DFT results

Within r2SCAN meta-GGA, PbSSeZn [P4/mmm, #123] (under 2 GPa) is found to have an atomic volume of 22 Å³ per atom. Within PET-MAD-S 1.6 (machine-learned potential), AlAsBN [R3m, #160] is found to have a ΔE_f of -0.6 eV/atom. Co6Ge6Zr [P6/mmm, #191] was studied in DFT (PBE), where its average DOS within approximately ±0.4 eV of the Fermi level equals 0.769 states/eV per atom. O6Pb2SnZr [R3m, #160] was studied in DFT-LDA (remark: doubtful: it includes the strain energy of another functional's geometry), where its ΔE_f equals -2.2 eV/atom. O4SbV [I-4m2, #119] was studied in DFT (PBE) (remark: not the ground state), where its total magnetic moment per atom equals 0.3 μB/atom. Within PET-OMat-S (machine-learned potential), HfNiSi4 [R-3m, #166] (remark: without LO-TO splitting) is found to have a highest Γ-point phonon frequency of 393 1/cm. AlAs2Ga2Sb [I-4m2, #119] (biaxially strained by +1% in the (001) plane) was studied in DFT (PBE), where its lattice parameter along the a axis equals 4.227 Å, its cell parameter along the c axis equals 17.46 Å, its ρ equals 4.662 g cm⁻³, its mean nearest-neighbour (NN) spacing equals 2.545 Å, its min. Al–1NN distance equals 2.516 Å and its distance from Al to its farthest first-shell neighbor equals 2.516 Å. PtSe4Ti [P2/m, #10] was studied in rVV10 (remark: without LO-TO splitting), where its highest Γ-point phonon frequency equals 239 1/cm. Mg4Zn3O7 [R-3m] (+1.5% uniaxial strain along [1-100]) was studied in r2SCAN meta-GGA, where its calculated E_g^dir equals 2.570 eV. Within DFT (PBE), Ga2AlAs3 [P-4m2] (P-4m2 order with 44% unlike pairs) (remark: doubtful: it includes the strain energy of another functional's geometry) is found to have a ΔE_f of -0.4 eV/atom. Within SCAN, Pt2Ge [P63/mmc] (remark: doubtful: it includes the strain energy of another functional's geometry) is found to have a ΔE_f of -0.3 eV/atom. Hf3O8V [Cmmm, #65] was studied in PET-OMat-S (machine-learned potential) (remark: without LO-TO splitting), where its highest Γ-point phonon frequency equals 725 1/cm. Within optB88-vdW, Pt3SSe5 [P3m1, #156] (biaxially strained by -1% in the (0001) plane) is found to have an average DOS within approximately ±0.2 eV of the Fermi level of 0.199 states/eV per atom. zinc-blende GaN [F-43m, #216] (biaxially strained by +2% in the (001) plane) was studied in HSE06@PBE, where its calculated bandgap energy equals 2.8 eV. Measurements on unstrained GaN (zincblende, F-43m) find a band gap of 3.3 eV (low temperature). O6Pt3Te [R3, #146] was studied in CHGNet 0.3.0 (machine-learned potential) (remark: doubtful: it relaxed to a cell whose proportions differ from the given one's by over 8%), where its atomic volume equals 15 Å³ per atom. FeTa2VO8 [Imm2] was studied in PBE+U, where its total magnetic moment per atom equals 0.2 μB/atom. Within SCAN, AgB2LiSi2 [P-3m1, #164] is found to have a calculated bandgap energy of 0.0 eV. Ti [P6/mmm, #191] was studied in r2SCAN meta-GGA, where its atomic volume equals 17 Å³ per atom. Measurements on Ti (P63/mmc) find a volume of 17.66 Å³/atom (diffraction). rock-salt AlN (under +3.6% shear between [001] and [110]) was studied in GW (G₀W₀@PBE), where its calculated E_g^dir equals 6.849 eV. Measurements on AlN (F-43m) find a smallest direct gap of 5.93 eV (film, spectroscopic ellipsometry). MnO4Ti2 [Fd-3m, #227] (under uniaxial strain of +3% in the [001] direction, other dimensions fixed) was studied in DFT (PBEsol), where its total magnetic moment per atom equals 0.5 μB/atom. Within DFT (PBE), CaO8Pt3Sr [R3m, #160] (under uniaxial strain of -2.4% in the [11-20] direction, other dimensions fixed) is found to have a mean nearest-neighbour (NN) spacing of 2.081 Å, a min. Sr–1NN distance of 2.368 Å and a distance from Sr to its farthest first-shell neighbor of 2.526 Å. Ba3Hf2O9Zr [P4/mmm, #123] ((001) biaxial strain, ε_∥ = +1%, ε_⊥ = 0) was studied in DFT (PBEsol) (remark: without LO-TO splitting), where its highest Γ-point phonon frequency equals 731 1/cm. Within r2SCAN meta-GGA, a sheet of GaS (+1.2% biaxial strain in its plane) is found to have an E_strain of 2.659 meV per atom and a mean normal membrane stress (tension positive) of 1.343 N/m. Within DFT (PBE), Sb2AsPO10 [C2] (+1.5% uniaxial strain along [001]) is found to have a calculated E_g^dir of 1.975 eV. Within PBE+U, As2Cu8GdP3 [Pmmn, #59] is found to have a lattice parameter along the a axis of 3.840 Å, a b-axis lattice constant of 10.83 Å and a cell parameter along the c axis of 10.25 Å. Within DFT-LDA, Zr3TiO8 [Amm2] (at 12 GPa) (remark: doubtful) is found to have a hole effective mass (harmonic mean over directions) of 1.686 m_e. HgSTeZn [P3m1, #156] was studied in optB88-vdW (remark: doubtful: it includes the strain energy of another functional's geometry), where its ΔE_f equals -0.3 eV/atom. NO2SrTa [Pmm2, #25] was studied in HSE06@PBE, where its calculated bandgap energy equals 2.1 eV. Experiment gives NO2SrTa (I4/mcm) a band gap of 2.1 eV. Within DFT (PBEsol), Cd3Se2Te2Zn [Amm2, #38] (uniaxial strain ∥ [001]: -3.6%) is found to have an electron effective mass of 0.06 m_e. NiPS3 [C2/m, #12] (biaxially strained by +1.5% in the (001) plane) was studied in rVV10, where its atomic volume equals 19 Å³ per atom. HfZr2Ti2N5 [Immm] was studied in DFT (PBEsol), where its atomic volume equals 11 Å³ per atom. Within SevenNet-l3i5 (machine-learned potential), Co [Fm-3m, #225] is found to have a G_VRH of 63.02 GPa, a Hill Young's modulus E_H of 156.1 GPa, a C11 of 131.9 GPa, a C12 of 83.35 GPa, a C44 of 116.8 GPa and a Poisson's ratio (Voigt–Reuss–Hill average) of 0.239. Experiment gives it a Young's modulus of 199.7 GPa (β (fcc), 298 K), a C11 of 225 GPa (298 K), a C12 of 160 GPa (298 K), a C44 of 92 GPa (298 K) and a Poisson's ratio of 0.337 (β (fcc), 298 K). Experiment gives Co (P63/mmc) a shear modulus of 75 GPa.